crystal	symmetry	functional	remark	computed E_gap [eV]	observed
Ba2MgC6O6N6	R-3	r2SCAN	-	4.75	-
MoO6SiSr	C2/m	r2SCAN	-	3.12	-
GeInTe3	R-3	r²SCAN+rVV10	-	0.87	-
Cu2O6RuW	C2/m	r2SCAN	-	0.46	-
Sr2N3H	Cc	HSE06	-	1.95	-
ordered Rb0.5Na0.5MnP	P4/nmm	HSE06	-	1.78	-
FrNdCdPo3	Cmcm	r²SCAN+rVV10	4f levels left out	1.25	-
Cu2GeNiS4	Fmm2	HSE06	-	1.11	Cu2GeNiS4 (I-4): band gap 1.8 eV (film)
BiLiS2	Pnma	HSE06 with spin-orbit coupling	-	1.83	-
AgSbTe3	R-3m	r²SCAN+rVV10	-	0.00	-
NaCdOF	P4/mmm	HSE06	-	1.58	-
GaO4YZn	Pnma	r2SCAN	-	3.11	-
O6SiV2	P1	r²SCAN+U	-	0.39	-
CdO6V2	Pbcn	HSE06	-	3.69	-
AlTiTaO6	P321	HSE06	-	4.50	-
GeLaPt2	P6_3/mmc	r2SCAN	-	0.00	-